We ran r2SCAN on HfTiAu2 [C2/m] (+1.2% axial strain in the [100] direction) and found that its unit-cell edge length a is 9.478 Å, its unit-cell edge length b is 6.217 Å, its lattice parameter c is 6.831 Å, its mass per unit volume is 14.14 g cm⁻³, its mean distance to the closest neighbouring atom is 2.852 Å and its minimum distance from Hf to its nearest neighbors is 2.868 Å.

We ran PBE on TaNiB2 [Pnma] and found that its unit-cell edge length a is 6.039 Å, its unit-cell edge length b is 3.116 Å and its lattice parameter c is 8.180 Å. In the lab, it shows a = 6.041, b = 3.104, c = 8.171 Å (diffraction, on the paper's own axes).

When MgLa2CoO6 [R-3] (+0.8% axial strain in the [0001] direction) is calculated with r2SCAN, the unit-cell edge length a is 5.460 Å, the lattice parameter c is 13.28 Å, the mass per unit volume is 6.643 g cm⁻³, the mean distance to the closest neighbouring atom is 2.003 Å, the minimum distance from Co to its nearest neighbors is 1.873 Å and the maximum first-shell Co–neighbour separation r_max is 1.873 Å.

We ran r2SCAN on ScPb2TaO6 [P4/mmm] and found that its unit-cell edge length a is 4.056 Å, its lattice parameter c is 8.197 Å, its mass per unit volume is 9.065 g cm⁻³, its mean distance to the closest neighbouring atom is 2.145 Å, its minimum distance from Pb to its nearest neighbors is 2.713 Å and its maximum first-shell Pb–neighbour separation r_max is 3.064 Å.